DFT results

## PtIrGeSi (P4mm)
DFT (PBEsol) results
density of states within about 0.2 eV of the Fermi level: 0.387 states/eV per atom
mean Fermi velocity: 5.190 10⁵ m/s

## Au5Sb (R32)
DFT (PBEsol) results
density of states within about 0.2 eV of the Fermi level: 0.284 states/eV per atom

## ordered Hf0.2Ti0.8N (I4/m), -4.5% (100) biaxial strain, out-of-plane dimension fixed
DFT (PBEsol) results
density of states within about 0.2 eV of the Fermi level: 0.383 states/eV per atom
energy relative to the unstrained cell: 108.5 meV/atom
mean in-plane stress, positive in tension: -43.30 GPa

## Ge2SiC (P-4m2), +2% (100) biaxial strain
PBEsol+D3(BJ) results
density of states within about 0.2 eV of the Fermi level: 0.077 states/eV per atom

## SrAu2As2 (P4/nmm)
DFT (PBEsol) results
density of states within about 0.2 eV of the Fermi level: 0.361 states/eV per atom

## WCO (C2/m)
r2SCAN+rVV10 results
density of states within about 0.2 eV of the Fermi level: 0.350 states/eV per atom

## Ir
DFT (r2SCAN) results
density of states within about 0.2 eV of the Fermi level: 0.904 states/eV per atom
mean Fermi velocity: 7.981 10⁵ m/s
shear modulus (Hill average): 238.2 GPa
Young's modulus (Hill average): 590.6 GPa
elastic constant C11: 634.3 GPa
elastic constant C12: 249.6 GPa
measured: shear modulus 210 GPa (fcc, 293 K), Young's modulus 530 GPa (fcc, 298 K, annealed), C11 580 GPa (single crystal, 300 K), C12 242 GPa (single crystal, 300 K)

## L12 PtNi3
DFT (PBE) results
density of states within about 0.2 eV of the Fermi level: 1.576 states/eV per atom
spin polarisation near the Fermi level: -70.34 %
shear modulus (Hill average): 92.17 GPa
Young's modulus (Hill average): 240.7 GPa
elastic constant C11: 285.7 GPa
elastic constant C12: 167.1 GPa

## β-PtZr
DFT (PBEsol) results
density of states within about 0.2 eV of the Fermi level: 0.982 states/eV per atom
mean Fermi velocity: 5.727 10⁵ m/s

## full-Heusler FeCo2In, +2% uniaxial strain parallel to [111]
DFT (PBEsol) results
remark: doubtful
density of states within about 0.2 eV of the Fermi level: 0.341 states/eV per atom
spin polarisation near the Fermi level: 23.08 %

## CaZn2Cu3 (Cmmm)
DFT (r2SCAN) results
remark: doubtful: the k-mesh, or the interpolation on it, may be too coarse
density of states within about 0.2 eV of the Fermi level: 0.437 states/eV per atom

## rhombohedral Bi, -0.5% (0001) biaxial strain
vdW-DF results
density of states within about 0.2 eV of the Fermi level: 0.111 states/eV per atom
energy relative to the unstrained cell: 0.331 meV/atom
mean in-plane stress, positive in tension: -0.257 GPa

## MgHfTa2 (Pmm2), at 8 GPa
DFT (PBEsol) results
density of states within about 0.2 eV of the Fermi level: 0.909 states/eV per atom

## VWSe2Te2 (P3m1)
PBE+D3(BJ) results
density of states within about 0.2 eV of the Fermi level: 0.269 states/eV per atom
spin polarisation near the Fermi level: -36.48 %
largest spin moment on one atom: 0.765 μB

## diamond-cubic Ge (Fd-3m)
PBE+SOC results
density of states within about 0.2 eV of the Fermi level: 0.016 states/eV per atom

## PdAuBi8 (C222)
DFT (PBE) results
density of states within about 0.2 eV of the Fermi level: 0.557 states/eV per atom